Within hybrid DFT (HSE06), substitutional hydrogen on the oxygen site in alpha-AgGaO$_{2}$ (R$\bar{3}$m) (1/14 substitution) is found to have a calculated widest gap near the Fermi level of 2.268 eV and a calculated gap between filled and empty levels of 0.000 eV. Measurements on undoped AgGaO2 (3-layer polytype, R-3m) find a band gap of 2.5 eV (powder, diffuse reflectance). Substitutional silver on the calcium site (4-fold site) in Ca$_{3}$SnF$_{2}$ (calcium tin fluoride) (Cmcm) (1/12 substitution) was studied in DFT (r2SCAN), where its calculated widest gap near the Fermi level equals 0.967 eV and its calculated gap between filled and empty levels equals 0.000 eV. A neutral vacancy on the lead sublattice (site 2 of 5) in Pb$_{4}$SeTe$_{3}$ (C2/m) (48-site supercell) was studied in DFT (r2SCAN), where its calculated widest gap near the Fermi level equals 0.898 eV and its calculated gap between filled and empty levels equals 0.000 eV. Substitutional carbon on the nitrogen site (next to 1 In, 3 Sc and 2 Y) in Y$_{2}$Sc$_{3}$In$_{3}$N$_{8}$ (yttrium scandium indium nitride) (Cmm2) (1/16 substitution) was studied in DD-r2SCANH (remark: doubtful), where its calculated widest gap near the Fermi level equals 1.308 eV. Within DFT (PBEsol), P substituting for N (site 2 of 5) in Sr3Ga3N5 (P-1) (1 in 20) is found to have a calculated widest gap near the Fermi level of 1.409 eV and a calculated gap between filled and empty levels of 1.409 eV. K$_{2}$FeGeTe$_{4}$ (I$\bar{4}$2m) was studied in HISS, where its calculated widest gap near the Fermi level equals 0.873 eV, its calculated gap between filled and empty levels equals 0.873 eV and its largest spin moment on one atom equals 3.631 μB. A neutral Se vacancy (6-fold site) in Ca2Al2Se5 (P-3m1) (36-atom cell) was studied in PBEsol0, where its calculated widest gap near the Fermi level equals 0.884 eV and its calculated gap between filled and empty levels equals 0.000 eV. Substitutional fluorine on the oxygen site (next to 4 Mg and 2 Ni) in MgNiO$_{2}$ (magnesium nickel oxide) (Pmmm) (1/24 substitution) was studied in hybrid DFT (HSE06) (remark: doubtful), where its calculated widest gap near the Fermi level equals 0.704 eV. Substitutional magnesium on the gallium site (site 2 of 7) in Ga$_{7}$AlN$_{8}$ (gallium aluminum nitride) (P3m1) (doped with 3.57% magnesium) was studied in DFT (PBEsol), where its calculated widest gap near the Fermi level equals 1.979 eV and its calculated gap between filled and empty levels equals 0.000 eV. Within r2SCAN+D3(BJ)-ATM, substitutional gallium on the silicon site in Zn$_{2}$Si$_{2}$PAs$_{3}$ (C2) (1/12 substitution) is found to have a calculated widest gap near the Fermi level of 1.400 eV and a calculated gap between filled and empty levels of 0.000 eV. Al$_{21}$SiP$_{11}$As$_{9}$ (P3) was studied in hybrid DFT (HSE06), where its calculated widest gap near the Fermi level equals 1.820 eV and its calculated gap between filled and empty levels equals 0.000 eV. Ni substituting for Al in chalcopyrite CuAlS2 (I-42d) (1 in 8) was studied in DD-RSH-CAM (remark: doubtful: the run may have ended in a false, metastable or unconverged electronic or spin state), where its calculated widest gap near the Fermi level equals 2.056 eV, its calculated gap between filled and empty levels equals 0.000 eV, its net spin moment of the cell equals 1.001 μB and its largest spin moment on one atom equals 1.743 μB. Measurements on undoped CuAlS2 (chalcopyrite, I-42d) find a band gap of 3.49 eV (300 K, direct, electroreflectance). Substitutional tin on the calcium site in titanite-type CaGe$_{2}$O$_{5}$ (C2/c) (1/4 substitution) was studied in r2SCAN+D3(BJ)-ATM, where its calculated widest gap near the Fermi level equals 2.451 eV and its calculated gap between filled and empty levels equals 2.451 eV. Substitutional indium on the zinc site in Zn$_{2}$SiO$_{4}$-II (1/12 substitution) was studied in hybrid DFT (HSE06), where its calculated widest gap near the Fermi level equals 3.992 eV and its calculated gap between filled and empty levels equals 0.000 eV. Experimentally, undoped Zn2SiO4 (willemite, R-3) has a band gap of 5.4 eV. Substitutional potassium on the strontium site in Sr$_{2}$SnO$_{4}$ (strontium tin oxide) (P4$_{2}$/ncm) (1/8 substitution) was studied in RS-DDH, where its calculated widest gap near the Fermi level equals 4.170 eV, its net spin moment of the cell equals 1 μB and its largest spin moment on one atom equals 0.261 μB. Measurements on undoped Sr2SnO4 (Cmce) find an optical gap of 4.6 eV (roughly, at an unstated temperature, by optical absorption). alpha-Cs$_{3}$Sb$_{2}$Cl$_{9}$ (P$\bar{3}$m1) was studied in DD-r2SCANH, where its calculated widest gap near the Fermi level equals 3.918 eV and its calculated gap between filled and empty levels equals 3.918 eV. In experiments on it, the optical gap is 2.86 eV (295 K, UV-vis absorption). N substituting for O (site 1 of 2) in NaLa2TaO6 (R3) (1 in 24) was studied in hybrid DFT (HSE06), where its calculated widest gap near the Fermi level equals 2.648 eV, its calculated gap between filled and empty levels equals 2.417 eV, its net spin moment of the cell equals 1 μB and its largest spin moment on one atom equals 0.704 μB. Within DD-r2SCANH, substitutional mercury on the zinc site (site 3 of 3) in MgCd$_{2}$Zn$_{3}$Te$_{6}$ (magnesium cadmium zinc telluride) (Pm) (1/12 substitution) is found to have a calculated widest gap near the Fermi level of 2.103 eV and a calculated gap between filled and empty levels of 2.103 eV. Within HSE12s, scheelite-type ScVO$_{4}$ (I4$_{1}$/a) is found to have a calculated widest gap near the Fermi level of 4.272 eV and a calculated gap between filled and empty levels of 4.272 eV. In the lab, ScVO4 (I41/amd) shows an optical gap of 3.49 eV (77 K, lowest band of the luminescence excitation spectrum). Within hybrid DFT (HSE06), MgZnSSe (Pm) is found to have a calculated widest gap near the Fermi level of 3.140 eV and a calculated gap between filled and empty levels of 3.140 eV. Within hybrid DFT (HSE06), monoclinic wolframite ScNbO$_{4}$ is found to have a calculated widest gap near the Fermi level of 5.156 eV and a calculated gap between filled and empty levels of 5.156 eV. As measured, it has a band gap of 4.8 eV (monoclinic wolframite-type, powder, UV-vis diffuse reflectance). Within DD-r2SCANH, substitutional indium on the silver site in chalcopyrite AgAlS$_{2}$ (1/8 substitution) (remark: doubtful) is found to have a calculated widest gap near the Fermi level of 1.690 eV. In experiments on undoped AgAlS2 (I-42d), the band gap is 3.19 eV (single crystal, 300 K, thermoreflectance). Within PBE0-1/3, Cd substituting for Mo (site 2 of 2) in Zn3Mo2O9 (P21/m) (1 in 4) (remark: doubtful) is found to have a calculated widest gap near the Fermi level of 3.155 eV. tetragonal SrMoO$_{4}$ was studied in revTPSS, where its calculated widest gap near the Fermi level equals 3.857 eV and its calculated gap between filled and empty levels equals 3.857 eV.